Simulation summary

* tetragonal chromous bromide (space group P4_2/mnm): r2SCAN+SOC highest spin moment of any atom 3.830 μ_B, largest absolute orbital contribution to an atom's magnetic moment 0.004 μ_B
* NiSeO3 (space group Pnma): HSE06 hybrid DFT (remark: not the ground state) highest spin moment of any atom 1.770 μ_B [measured: ordered moment = 2.11 μB (for Ni, 2.3 K, neutron powder diffraction)]